Computed values

lithium cobalt fluoride LiCoF₄ in P2₁/c, No. 14, antiferromagnetic order between adjacent (001) planes by PBE -> max. atomic spin moment ms 3.016 Bohr magnetons, energy relative to the ferromagnetically initialized state -98.32 meV per Co atom; vs experiment: LiCoF4 (P21/c): ordered moment = 3.62 μB (for Co, at 2 K, by neutron diffraction, on a powder)
antifluorite K2ReCl6 in Fm-3m by PBEsol -> max. atomic spin moment ms 2.134 Bohr magnetons; vs experiment: ordered moment = 2.6 μB (for Re, neutron diffraction)
strontium manganese iron oxide Sr₂MnFeO₆ in Fm3̄m, No. 225 by PBE -> max. atomic spin moment ms 3.054 Bohr magnetons
lanthanum manganese cobalt oxide LaMn₅Co₂O₁₂ in C2/m, No. 12 by PBE+U -> max. atomic spin moment ms 4.010 Bohr magnetons
rubidium nickel vanadium oxide Rb₃NiV₂O₈ in P3̄m1, No. 164 by PBE+U -> max. atomic spin moment ms 1.810 Bohr magnetons
Hf3VS8 in P-3m1, +2% biaxial strain in the (0001) plane by MS2 (remark: doubtful: the cells may be in different spin or electronic states, so their differences needn't come from the stated change) -> max. atomic spin moment ms 1.224 Bohr magnetons
NiAs₂O₆ in P3̄1m, No. 162, (0001) in-plane biaxial strain of -1% by PBE -> max. atomic spin moment ms 1.658 Bohr magnetons, energy relative to the unstrained structure 3.119 meV per atom, mean biaxial stress (tension positive) -4.597 GPa; vs experiment: unstrained NiAs2O6 (P-31m): ordered moment = 2.11 μB (for Ni, neutron powder diffraction)
cubic FeVSb, keeping the NbFeSb lattice by PBEsol -> max. atomic spin moment ms 0.000 Bohr magnetons, isotropic Poisson ratio (VRH) 0.318, longitudinal sound velocity vl (polycrystalline) 4.997 km/s, transverse sound velocity vt of the polycrystalline aggregate 2.580 km/s, Debye temperature from elastic constants 334.4 K